Q: What does G0W0 with spin-orbit coupling give for MoBi2O6 [#64]?
A: The calculated band gap is 1.1 eV.
Measurements on MoBi2O6 (γ, Pca21) find an optical gap of 2.84 eV (powder, direct-gap Kubelka-Munk plot, 16 nm crystallites, diffuse reflectance).

Q: What does GW (G0W0 from r2SCAN) give for Cs2S3 [#36] (start: r²SCAN)?
A: The calculated band gap is 3.4 eV.

Task: estimate the DFT-r2SCAN result for Ga2Fe5Mn5 [#12].
Answer: maximum local magnetic moment 3.80 μ_B, spontaneous magnetization 1.66 T, magnitude of the spin polarisation of the Fermi-level density of states 42 % and E(lowest non-FM order) − E(FM) -32 meV per magnetic atom

Task: estimate the DFT-r2SCAN result for Al4Ni15V [#83].
Answer: compression modulus 211 GPa

Task: estimate the DFT-HSE06 result for Al4SiC4 [#185].
Answer: calculated band gap 2.2 eV
In the lab, Al4SiC4 (hexagonal, P63mc) shows a band gap of 2.4 eV (single crystal, UV-Vis-NIR transmittance).

Task: estimate the DFT-r2SCAN result for CuMg2Gd [#63] (remark: the magnetic order is undecided).
Answer: net magnetization 0.0 μB per atom

Task: estimate the r2SCAN+rVV10 result for UCr2O6 [#162].
Answer: E_form -2.9 eV/atom

Q: What does DFT-r2SCAN give for HfCeO4(010) surface [#15]?
A: The adsorption energy of H2O at a cation site is -0.98 eV, the adsorption energy of NH3 at a cation site is -0.94 eV and the ΔΔE_ads(H2O − NH3) at a metal/metalloid ion site is -0.03 eV.